Calculations on N7Zr8 in C2/m, no. 12 with r2SCAN+rVV10 yield a magnetization M of 0.00 μB/atom. With r2SCAN+rVV10, we obtain for Cu2GeSe4Tl2 in Fmm2, no. 42 a magnetization M of 0.00 μB/atom. With r2SCAN+rVV10, we obtain for Ag2In2S3Te in C2, no. 5 a magnetization M of 0.00 μB/atom. Calculations on Ca5Pb3 in P6_3/mcm, no. 193 with r2SCAN yield a magnetization M of 0.00 μB/atom. With r2SCAN, we obtain for fergusonite lutetium niobate in C2/c, no. 15 a magnetization M of 0.00 μB/atom. With r2SCAN, we obtain for InS6Sc3 in R3, no. 146 a magnetization M of 0.00 μB/atom. Calculations on CHf2 in P-3m1, no. 164 with LDA yield a magnetization M of 0.00 μB/atom. With HSE06, we obtain for HgWO4 (mercury(II) tungstate) in C2/c, no. 15 a magnetization M of 0.00 μB/atom. With r2SCAN, we obtain for Sr2PtAs2 in C2/m a magnetization M of 0.00 μB/atom. Calculations on Au4CePd7 in P-1, no. 2 with r2SCAN yield a magnetization M of 0.00 μB/atom. Calculations on Bi3La10Te3 in P-62m, no. 189 with r2SCAN+rVV10 yield a magnetization M of 0.00 μB/atom. With r2SCAN, we obtain for Sc17VB36 in R-3m (remark: the magnetic order is undecided) a magnetization M of 0.01 μB/atom. Calculations on 1T-TiS2 in P-3m1 with rev-vdW-DF2 yield a magnetization M of 0.00 μB/atom. Calculations on PbBi8Ge5O24 in I-4 with r2SCAN yield a magnetization M of 0.00 μB/atom. With r2SCAN, we obtain for Ba3SbBO3 in P63/mmc a magnetization M of 0.00 μB/atom. With r2SCAN, we obtain for Ti3Ni2Zn3 in P-62m a magnetization M of 0.00 μB/atom. With r2SCAN, we obtain for Bi3CaGeRh6 in P-6m2, no. 187 a magnetization M of 0.00 μB/atom. With r2SCAN+rVV10, we obtain for Bi24IrSb7Se48 in Cm, no. 8 a magnetization M of 0.00 μB/atom. Calculations on Sn4Ti7 in R-3m, no. 166 with r2SCAN+rVV10 yield a magnetization M of 0.00 μB/atom. With HSE06, we obtain for BKMgO3 in P2_13, no. 198 a magnetization M of 0.00 μB/atom. With r2SCAN, we obtain for N4O2Zr5 in C2/m, no. 12 a magnetization M of 0.00 μB/atom. Calculations on Li2MnN2 in Ibam with r2SCANh yield a magnetization M of 0.00 μB/atom. Calculations on LiInTe2 (lithium indium telluride) in I-42d, no. 122 with HSE06+D3 yield a magnetization M of 0.00 μB/atom. With r2SCAN+rVV10, we obtain for Hf2N4Zr in Pnma, no. 62 a magnetization M of 0.00 μB/atom. With HSE06+D3, we obtain for AgGaSe3Zn in I-42d, no. 122 a magnetization M of 0.00 μB/atom. With r2SCAN, we obtain for AlAsCdS in R3m, no. 160 a magnetization M of 0.00 μB/atom. With r2SCAN+rVV10, we obtain for Ba2Ca3Mg2 in Cmmm, no. 65 (remark: the magnetic order is undecided) a magnetization M of 0.04 μB/atom. With r2SCAN, we obtain for Cs2Mg(SeO4)2·6H2O in P2_1/c, no. 14 a magnetization M of 0.00 μB/atom. With r2SCAN, we obtain for DyNiSi in Pnma (remark: 4f moments left out) a magnetization M of 0.00 μB/atom. As measured, it has a saturation moment per atom of 3.033 μB (polycrystal, in a saturating field, 2 K, SQUID magnetization to 50 kOe). With r2SCAN, we obtain for V6CN2 in P-31m a magnetization M of 0.00 μB/atom. With HSE06+D3, we obtain for Hf3Ni3Sb4 in I-43d, no. 220 a magnetization M of 0.00 μB/atom. Calculations on HoK3O8P2 in P2_1/m, no. 11 with r2SCAN (remark: 4f moments left out) yield a magnetization M of 0.00 μB/atom.